DFT results

[DFT-HSE06] AgCuWSe4 (I222): calculated minimum direct band gap = 2.12 eV
[r2SCAN+rVV10] Au₂CsK (P6̄m2): spectral width of the hyperbolic region = 0.49 eV, C*_ab = 11, CIE L* = 62, colour coordinate a* = 6, b* = 10, lowest principal plasma energy = 1.46 eV
[r2SCAN+rVV10] Ca₂Ge (dicalcium germanide) (P6₃/mmc): ΔH_f = -0.68 eV/atom
[DFT-PBE] Ca₃Ga₃Ge₂Ni (P6̄2m): degree of current spin polarization (negative when minority-spin dominated) = 0.0 %
[PBEsol, quasi-harmonic to first order] TiP-type zirconium monophosphide: α_L (directional mean, 300 K, PBEsol) = 7.0 ppm/°C, mean linear CTE (300–1000 K, PBEsol) = 7.8 ppm/°C, Grüneisen γ (PBEsol, 300 K) = 1.50
[r2SCAN+rVV10] GeIn₂Li₂Se₆ (Cc): V/N = 25.8 A^3/atom; vs expt.: volume = 25.68 Å³/atom (296 K, diffraction)
[r2SCAN+rVV10] IRe₂Y₂ (P6₃/mmc): V/N = 26.0 A^3/atom
[r2SCAN+D4] CdCl₂Ga₂Ge₂Te₂ (P3̄m1): magnetic moment = 0.00 μ_B/atom
[r2SCAN+rVV10] C₂O₃Sc (C2/m): V/N = 11.7 A^3/atom
[linear response in r2SCAN] LaRuSi3 (I4mm): dimensionless e-ph coupling constant = 0.46
[DFT-r2SCAN] Cu₃S₈ (R3̄): ΔH_f = -0.07 eV/atom
[r2SCAN+rVV10] InBF4 (Pbcn): magnetic moment = 0.00 μ_B/atom
[r2SCAN+rVV10] LaBr (P63/mmc): V/N = 28.0 A^3/atom
[DFT-HSE06] Br₂Mg₂S (P3̄m1): calculated minimum direct band gap = 5.23 eV
[Boltzmann equation in r2SCAN+rVV10] SSeSn (P3̄m1), temperature: 300: κ_l,avg (300 K, phonon BTE, r2SCAN) = 7.47 W/m-K, smallest principal value of the lattice thermal conductivity tensor at 300 K from the Boltzmann transport equation with r²SCAN = 0.69 W/m-K, lattice thermal conductivity anisotropy κ_max/κ_min at 300 K (dispersion-corrected r2SCAN) = 15.8, mean relative phonon linewidth at 300 K (dispersion-corrected r2SCAN) = 1.9 %, ratio of coherence conductivity κ_c to total lattice thermal conductivity κ_L at 300 K (BTE with the r2SCAN functional) = 2 %
[DFT-r2SCAN] KBi3O6 (R3): static relative permittivity = 23.2